crystal, symmetry, case, method, remark, volume [Å³/atom], measured
Mn6GaGe, P4/mmm, -1% biaxial strain in the (100) plane, HSE, doubtful, 16.1, -
PtSeO4, Cmcm, -, HSE, -, 11.9, -
ramsdellite titania, "Pnma, orthorhombic", +2% equibiaxial strain in (100), SevenNet-0 (machine-learned potential), -, 12.1, unstrained TiO2 (Pnma): volume = 11.43 Å³/atom (diffraction)
ZnIn3AsTe4, "P1, triclinic", "P1 ordering, 39% unlike pairs", r²SCAN, -, 33.0, -
Cu5O8, F-43m, -, r²SCAN, doubtful, 10.5, -
Mo3Rh4Ir, Cmm2, -, OFR2, -, 14.3, -
HfRh4In2Si, P4/mmm, -2% biaxial strain in the (001) plane, GGA-PBEsol, -, 15.2, -
Mn2Ta2CSi2, "I4/mmm, tetragonal", -, HSE, doubtful, 13.8, -
vacancy-ordered double perovskite cesium hexabromoplatinate, "Fm-3m, cubic", -, r²SCAN, -, 35.0, -
La2BiAs, "P4/mmm, tetragonal", P = 0.5 GPa, AM05, -, 31.8, -
PbZnSe2, "Pmmn, orthorhombic", -, sX-LDA, -, 26.5, -
PbFCl-type BaFCl, -, -, PBEsol+D3, -, 22.5, volume = 23.56 Å³/atom (diffraction)
Sc3Ti3Rh4In6, "Amm2, orthorhombic", -, GGA-PBEsol, -, 18.1, -
CdSn4Se5, "I4/m, tetragonal", P = 3 GPa, N12, -, 24.7, -
Pb2GeSiP4, I-4, -, SevenNet-l3i5 (machine-learned potential), doubtful: it relaxed to a cell whose proportions differ from the given one's by over 8%, 24.5, -
HgMg3Se2Te2, R3m, -, r²SCAN, -, 30.4, -
BaCaRuInO6, "F-43m, cubic", -, GGA-PBEsol, not the ground state, 13.2, -
PbSn4ZnSe6, "P2/m, monoclinic", -, MS-PBEl, -, 26.8, -
FeRu3, Pmm2, -, r²SCAN, -, 12.8, -
Nb3P4, "Immm, orthorhombic", -, OFR2, -, 15.4, -
Hf5NbC3, "P31m, trigonal", -, HSE, -, 16.1, -
Sc2CoNiO6, "P2_1/c, monoclinic", -, r²SCAN, -, 9.5, -
NbCo2Ge, Fm-3m, -, SCAN, -, 13.1, -
Cs8SeSTe2, "P2/m, monoclinic", -, PET-OMat-S (machine-learned potential), -, 54.8, -